Calculated properties

We ran rigid-ion Morse (force field) on Li₄GeO₄ in P1̄ and found that its volume per atom is 10.3 Å³/atom. Measurements on Li4GeO4 (Cmcm) find a volume of 9.60 Å³/atom (diffraction).
When Al₂GaLuO₆ in R3 ((101̄0) plane strained biaxially by +2.4%) is calculated with HSE06@PBE, the theoretical minimum direct band gap is 5.223 eV.
We ran r²SCAN+rVV10 on Mo₃Sn₃C₄Ge₂ in P3m1 (remark: doubtful: the average over energy may be far from the value at the Fermi level itself, and can even change the other way) and found that its density of states within about 0.4 eV of the Fermi energy is 0.348 states/eV per atom.
We ran DFT-PBE on AlGaIn₂As₄ in Fmm2 and found that its volume per atom is 26.4 Å³/atom.